First-principles data

| compound | symmetry | theory | result | experiment |
|---|---|---|---|---|
| ScNi2Si | P63/mmc | DFT-r2SCAN | bare intraband plasma frequency ħω_p 4.76 eV; smallest principal value of unscreened ħω_p 2.97 eV; position of the lowest plasmon resonance 16.10 eV; percentage of solar radiation absorbed by an opaque slab 44 %; fraction of daylight transmitted by a 10-nm-thick film 36 %; spectral width of the hyperbolic regime 0.10 eV | - |
| MnCuLaSe$_{3}$ | P2$_{1}$/m | DFT-r2SCAN | electron density-of-states effective mass 0.79 mₑ; N$_{C}$ (300 K) 1.8e+19 cm^-3; ΔE to next CB (same spin) 0.22 eV; hole effective mass m$_{p}$* 1.7 mₑ; m$_{dh}$* 3.1 mₑ; effective density of states in the valence band at 300 K 1.4e+20 cm^-3 | - |
| NiMgP$_{2}$O$_{7}$ | P$\bar{1}$ | DFT-HSE06 | magnitude of the largest Ni magnetic moment within atomic spheres 1.72 μ_B | - |
| AgY | Pm$\bar{3}$m | DFT-r2SCAN | orbital-resolved DOS at E$_{F}$ for Y 4d (eV⁻¹ per Y atom) 0.77; orbital-resolved DOS at E$_{F}$ for Ag 4d (eV⁻¹ per Ag atom) 0.054 | - |
| NiKBr$_{3}$ | Pnma | r²SCAN+U+rVV10 | 3p orbital population per K atom (occupied states) 6.0; K 3p-band center vs. VBM (occupied states) -12.19 eV; 3d orbital population per Ni atom (occupied states) 8.3; Ni 3d-band center vs. VBM (occupied states) -3.51 eV; 4p orbital population per Br atom (occupied states) 5.6; Br 4p-band center vs. VBM (occupied states) -1.75 eV | - |
| SnAu$_{6}$Ag$_{2}$ | C2/m | DFT-r2SCAN | plasma frequency 6.76 eV; square root of the mean-square Fermi velocity 10.5 ×10⁵ m/s; product of resistivity and mean free path 11.8 ×10⁻¹⁶ Ω m²; smallest principal plasma frequency 6.43 eV; max. plasma freq. 7.01 eV; ρ × λ (best axis) 11.2 ×10⁻¹⁶ Ω m² | - |
| Sr2Pt4Zn5 | Fmmm | DFT-r2SCAN | avg. Bader charge (Sr) 1.43 e; avg. Bader charge (Pt) -1.10 e; avg. Bader charge (Zn) 0.31 e | - |
| Al$_{2}$NiLu | Cmcm | DFT-r2SCAN | spectral width of the hyperbolic regime 0.00 eV; average interband dielectric loss factor ε″ over the 800–2500 nm band 28 | - |
| NiPbSr$_{3}$O$_{6}$ | R$\bar{3}$c | r²SCAN+U | bulk/shear modulus ratio 1.83; longitudinal elastic wave velocity (v$_{l}$) 5.33 km s⁻¹; transverse acoustic velocity 3.00 km s⁻¹; average elastic wave velocity v$_{m}$ 3.34 km s⁻¹; Θ$_{D}$ 412 K; lower limit of lattice thermal conductivity 1.1 W/(m K) | - |
| AuAs | P4$_{2}$/mmc | DFT-r2SCAN | d$_{NN}$(Au–As) 2.51 angstrom | - |
| Te3Cl2 | P21/c | r²SCAN+rVV10 | electron effective mass along the b axis 1.1 mₑ; conduction-band effective mass at 5° from the c axis 1.9 mₑ; m$_{e}$* (5° from a*) 2.6 mₑ | - |
| BiCa$_{4}$SbS | Cmcm | r²SCAN+rVV10 | avg. Bader charge (Ca) 1.43 e; avg. Bader charge (Bi) -2.04 e; avg. Bader charge (Sb) -2.09 e; avg. Bader charge (S) -1.58 e | - |
| NpLi$_{4}$O$_{5}$ | I4/m | r²SCAN shifted to the HSE06 gap | RI at 589 nm (polarization ⊥ c) 2.04; refractive index at 589 nm for light polarized along c 1.94 | - |
| PuBaBr$_{6}$ | R$\bar{3}$ | r²SCAN+U | enthalpy of formation -1.91 eV atom⁻¹ | - |
| Ga$_{3}$NiY$_{4}$ | Pmm2 | DFT-r2SCAN | Ni-site V$_{zz}$ -3.61 ×10²¹ V/m²; asymmetry parameter of the electric field gradient at Ni 0.18; magnitude of the Ni quadrupole coupling constant 14.1 MHz; highest-frequency Ni NQR line 7.11 MHz | - |
| Pd$_{7}$MgAs$_{2}$ | I4/mmm | DFT-r2SCAN | 4d orbital population per Pd atom (occupied states) 9.3; centroid of the occupied Pd 4d PDOS (E$_{F}$ = 0) -3.08 eV; 4s orbital population per As atom (occupied states) 1.6; centroid of the occupied As 4s PDOS (E$_{F}$ = 0) -12.24 eV; 4p orbital population per As atom (occupied states) 3.5; centroid of the occupied As 4p PDOS (E$_{F}$ = 0) -4.96 eV | - |
| Zn$_{3}$Cs$_{2}$Se$_{4}$ | Ibam | DFT-HSE06 | calculated energy band gap 3.38 eV | - |
| PdRh$_{6}$Co | C2/m | DFT-r2SCAN | D(E$_{F}$) 1.15 per eV per atom | - |
| InRbS$_{2}$ | I4/mcm | r²SCAN+rVV10 shifted to the HSE06 gap | energy at which direct absorption first reaches 1 per micrometre 3.31 eV; calculated absorption onset energy minus bandgap 0.03 eV; energy at which direct absorption first reaches 10 per micrometre 4.13 eV; direct absorption coefficient at 589 nm 0.00 per μm; maximum theoretical PV efficiency for a 0.5-micrometer-thick absorber (direct absorption only) 2.1 % | - |
| Co$_{2}$O$_{5}$P | I4$_{1}$/amd | r²SCAN+U | small-sphere absorption in water over the 400–700 nm range 5.7 μm²/μm³; small-sphere absorption in water over the 700–1350 nm range 17 μm²/μm³ | - |
| Mg$_{2}$Na$_{14}$S$_{9}$ | P$\bar{3}$ | DFT-r2SCAN | atomic volume 23.6 Å³ per atom | - |
| SnTiHfO$_{6}$ | P4$_{2}$nm | DFT-r2SCAN | avg. Bader charge (Hf) 2.75 e; avg. Bader charge (Ti) 2.40 e; avg. Bader charge (Sn) 2.61 e; avg. Bader charge (O) -1.30 e | - |
| W$_{2}$Ta$_{3}$ | I4/mmm | DFT-r2SCAN | density of states at the Fermi level with spin-orbit coupling 0.86 per eV per atom; spin-orbit-corrected cohesive energy E$_{coh}$ 7.63 eV atom⁻¹ | - |
| trigonal YOF | - | DFT-HSE06 | calculated minimum direct band gap 6.64 eV; calculated E$_{g}$^SOC 6.64 eV | band gap 7.2 eV (powder) |